Simulation summary

crystal; symmetry; case; method; result; lab value
SnSi5Ge6; Cm; -; GFN1-xTB (tight binding); lowest q = 0 optical phonon frequency ν_opt (minus sign if imaginary) 42.02 1/cm; -
KGaHg2; F-43m; -; DFT (LDA); calculated band gap 0.00 eV; -
NbMoAs4; Cm; [010] axis strained uniaxially by +1.2%; RPBE+SOC; density of states within about 0.2 eV of the Fermi energy 0.498 states/eV per atom; -
Sc2Ge2Se5; P-3m1; -; optB88-vdW; calculated band gap 0.96 eV; -
WReS3Se; P3m1; -; rVV10; magnetization M 0.05 μB/atom; -
Sr2HfPbO6; I4/m; -; DFT (PBEsol); "volumetric mass density 7.780 g/cm^3; mean NN distance 2.172 angstrom; lattice parameter along the a axis 5.779 angstrom; cell parameter along the c axis 8.398 angstrom; average distance from the Pb site to its 6 nearest neighbors 2.155 angstrom"; -
Sn2SSe; Pmm2; +1.5% uniaxial strain along [001]; DFT (PBE); "energy difference ΔE with respect to the unstrained lattice 0.577 meV/atom; uniaxial stress σ (positive in tension) 0.451 GPa"; -
AuCuSn2; P-3m1; -; DFT (PBE); density of states within about 0.2 eV of the Fermi energy 0.321 states/eV per atom; -
SnGe2STe2; Cm; [010] axis strained uniaxially by +2%; HSE06@PBE; calculated band gap 0.76 eV; -
S; P3221; [1-100] axis strained uniaxially by -1.5%; GW (G0W0@PBE); calculated band gap 2.85 eV; unstrained S (Fddd): band gap = 2.65 eV (direct)
2H-BaMnO3; P63/mmc; (0001) plane strained biaxially by +1.5%, remaining dimensions unchanged; DFT (PBEsol); "largest atomic spin magnetic moment 2.682 Bohr magnetons; energy difference ΔE with respect to the unstrained lattice 3.701 meV/atom; average in-plane stress (tensile positive) 3.082 GPa"; unstrained BaMnO3 (P63/mmc): ordered moment = 1.31 μB (for Mn, 1.7 K, neutron powder diffraction)
defect chalcopyrite HgGa2S4; I-4; -; WC; calculated lowest direct bandgap 1.580 eV; smallest direct gap = 2.84 eV